DFT results

orthorhombic Mn4Na4PAs3 (Pmm2), no spin by optB88-vdW (remark: doubtful: it includes the strain energy of another functional's geometry) => energy relative to the ferromagnetic start 183.5 meV per Mn atom
ZnGeO2 (P4/nmm) by PBEsol => calculated band gap 1.13 eV
Ta3NbO10 (Pm), +3% shear strain between [100] and [001] by PBE => energy relative to the unstrained cell 2.234 meV/atom, shear stress 1.677 GPa
L12 Fe3Al (Pm-3m), spins alternating (111) planes by WC => density of states within about 0.4 eV of the Fermi level 1.180 states/eV per atom, largest spin moment on one atom 1.603 μB [lab value: Fe3Al (DO3, Fm-3m): ordered moment = 2.18 μB (for Fe, 300 K, Fe_II site, spin moment, corrected to perfect atomic order)]
rock-salt ScP by PBEsol => Poisson's ratio (Hill average) 0.237, longitudinal speed of sound in a polycrystal 7.477 km/s, transverse speed of sound in a polycrystal 4.391 km/s, elastic Debye temperature 551.9 K
ZrHfSe2Te2, two-dimensional structure, +6% uniaxial strain along a shortest lattice vector by PBE => ionization potential 5.05 eV
orthorhombic Zr2S3Te (Pmn21), on the lattice of Mo2S3Te by rev-vdW-DF2 (remark: doubtful) => density of states within about 0.4 eV of the Fermi level 0.601 states/eV per atom
BiTaO4 (Cmmm), on the lattice of BiVO4 by PBEsol => mean distance to the nearest neighbour 1.983 Å, mean distance from the Ta site to its 6 nearest neighbours 1.962 Å
RuO4 (C2/c), -0.8% uniaxial strain along [001] by r2SCAN+D3(BJ) => lattice constant a 9.148 Å, lattice constant b 4.313 Å, lattice constant c 8.205 Å, density 3.782 g/cm³, mean distance to the nearest neighbour 1.688 Å, shortest distance from O to its first shell of neighbours 1.688 Å [lab value: unstrained RuO4 (monoclinic, C2/c): density = 3.29 g/cm³ (relative density)]
tetragonal Zn2SrGe2 (I4/mmm), at 1 GPa by r²SCAN => calculated band gap 0.00 eV [lab value: Zn2SrGe2 (I4/mmm) at ambient pressure: band gap = 0 eV (metallic, no gap)]
Hf2CSi (Pmmn) by PET-MAD-S 1.6 (machine-learned potential) => lowest optical phonon at the zone centre (negative if imaginary) 35.16 cm⁻¹
rhombohedral Al3In2As4Sb (R3m) by PBEsol => calculated smallest direct gap 0.348 eV
tetragonal NbZrPb2O6 (P4/mmm), -0.75% uniaxial strain along [001] by MACE-MPA-0 (machine-learned potential) => energy relative to the unstrained cell 0.550 meV/atom, uniaxial stress, positive in tension -1.647 GPa
orthorhombic ReVTa (Imma), +2% uniaxial strain along [001] by PBEsol => density of states within about 0.2 eV of the Fermi level 0.923 states/eV per atom, energy relative to the unstrained cell 3.515 meV/atom, uniaxial stress, positive in tension 3.654 GPa
hexagonal TaCsS3 (P63mc), +2% biaxial strain in the (0001) plane, other dimensions held by r²SCAN => energy relative to the unstrained cell 2.346 meV/atom, mean in-plane stress, positive in tension 0.710 GPa
Pb2SbVO6 (Pmm2), -1% uniaxial strain along [010] by PBEsol => volume 13.2 Å³ per atom
tetragonal In2ZnSiO6 (I4/m) by r²SCAN (remark: doubtful) => hole mass (harmonic mean over directions) 1.340 m_e
HfZrO4 (P-4m2), +1.2% biaxial strain in the (100) plane by HSE06@PBE => calculated smallest direct gap 6.328 eV
monoclinic SnGeSi2O8 (Pm), +0.8% uniaxial strain along [001] by PBE0@PBE => calculated smallest direct gap 5.009 eV
hexagonal CrN (P-6m2) by PBEsol (remark: without LO-TO splitting) => highest zone-center phonon frequency 605 cm⁻¹ [lab value: CrN (Fm-3m): highest zone-centre phonon = 403 cm⁻¹ (film, 300 K, far-infrared ellipsometry)]
WSe2, two-dimensional structure, +1% biaxial strain in its plane by r2SCAN+rVV10 => ionization potential 5.39 eV
hexagonal Cd5Cu2 (P63/mmc), +0.75% uniaxial strain along [0001] by PBE+D3(BJ) => density of states within about 0.4 eV of the Fermi level 0.236 states/eV per atom
trigonal YAlO3 (P3m1) by LDA => calculated smallest direct gap 3.219 eV
tetragonal NbTaLi2O6 (P4/m), at 6 GPa by PBE => volume 11.1 Å³ per atom
Mo3WS12, two-dimensional structure by PBE => work function 5.34 eV
rhombohedral CdPbSe2 (R-3m) by TPSS => volume 26.3 Å³ per atom
rhombohedral VLiO2 (R3m) by PBEsol (remark: doubtful) => density of states within about 0.2 eV of the Fermi level 0.535 states/eV per atom, mean Fermi velocity 2.717 10⁵ m/s
corundum-type Ta2Mg4O9 by r²SCAN => mean electron effective mass 1.27 electron masses
tetragonal Sn2PbMg2S5 (I4/mmm), -1% biaxial strain in the (001) plane by PBE => lattice constant a 4.017 Å, lattice constant c 28.10 Å, density 4.786 g/cm³, mean distance to the nearest neighbour 2.642 Å, shortest distance from Mg to its first shell of neighbours 2.518 Å, longest distance from Mg to its first shell of neighbours 2.841 Å
cubic Cr4AlCuS8 (F-43m) by PBEsol => volume 16.9 Å³ per atom
rhombohedral TiCdCl6 (R-3m) by rev-vdW-DF2 (remark: doubtful) => mean electron effective mass 2.87 electron masses
cubic Al2RhFe (Fm-3m) by PBEsol => volume 12.4 Å³ per atom